First-principles data

PET-OMAD-S (machine-learned potential) predicts that orthorhombic Li2Ba2AsBi [Pmma, orthorhombic] has a volume of 29.4 Å³/atom.
HSE gives Ca2Ge3O8 [C2/m] a volume of 11.7 Å³/atom.
In experiments on unstrained ZrNi2Si2 (I4/mmm), the volume is 13.61 Å³/atom (diffraction). HSE gives ZrNi2Si2 [I4/mmm] (-1% biaxial strain in the (100) plane) a volume of 13.4 Å³/atom.
r²SCAN predicts that monoclinic La2SiO5 (lanthanum monosilicate) [C2/c, monoclinic] ((001) plane strained biaxially by -3%) has a volume of 15.5 Å³/atom.
GGA-PBEsol predicts that trigonal TiMoVO6 [P-31c, trigonal] has a volume of 10.2 Å³/atom.
r2SCAN+rVV10 predicts that trigonal ordered WVS0.5Te3.5 [P3m1, trigonal] ((0001) plane strained biaxially by -2%) has a volume of 24.1 Å³/atom.
SCAN+rVV10 predicts that La2MnPt3As4 [P-4m2] (no spin) has a volume of 18.5 Å³/atom.
HSE gives monoclinic ordered CuBa0.5Sr0.25Ca0.25Bi [C2/m, monoclinic] a volume of 28.7 Å³/atom.
HSE gives tetragonal BaCa2GaO4F [I4/mcm, tetragonal] a volume of 13.7 Å³/atom.
vdW-DF2 predicts that CsHTe [P21/m] has a volume of 41.7 Å³/atom.
GGA-PBEsol gives tetragonal Zr2N [I41/amd, tetragonal] a volume of 15.9 Å³/atom.
CHGNet 0.3.0 (machine-learned potential) gives orthorhombic HfTi2Cu4Si4 [Imm2, orthorhombic] a volume of 14.0 Å³/atom.
GGA-PBEsol predicts that tetragonal BaSrZrS4 [I4mm, tetragonal] has a volume of 26.3 Å³/atom.
r²SCAN predicts that MoRuIrO6 [P3m1] has a volume of 9.7 Å³/atom.
GGA-PBEsol predicts that monoclinic Sc4SbTe4 [C2/m, monoclinic] (-2% [001] uniaxial strain) has a volume of 26.3 Å³/atom.
SevenNet-0 (machine-learned potential) gives orthorhombic SrAg2GeO4 [I222, orthorhombic] a volume of 15.2 Å³/atom.
PET-OMat-S (machine-learned potential) gives Mn4NiAl5 [P4/mmm] a volume of 13.0 Å³/atom.
Tersoff (force field) predicts that zinc-blende Si0.5Ge0.5 (-3.6% [001] uniaxial strain) has a volume of 21.0 Å³/atom.
rev-vdW-DF2 gives monoclinic WSn3S2Se6 [P2/m, monoclinic] a volume of 24.4 Å³/atom.
TPSSh gives rhombohedral ordered Hg0.75Zn0.25S0.25Te0.75 [R3m, rhombohedral] a volume of 31.4 Å³/atom.
GGA-PBEsol gives orthorhombic ordered HfSn0.5Ge0.5O4 [Immm, orthorhombic] a volume of 11.6 Å³/atom.
MACE-MPA-0 (machine-learned potential) predicts that orthorhombic In2Al2NAs3 [Pmm2, orthorhombic] has a volume of 22.3 Å³/atom.
GGA-PBEsol gives Cd4SeTeS2 [Amm2] (+1.6% biaxial strain in the (100) plane) a volume of 28.1 Å³/atom.
GGA-PBEsol predicts that tetragonal RuAl2 [I4/mmm, tetragonal] (-1% [110] uniaxial strain) has a volume of 13.6 Å³/atom.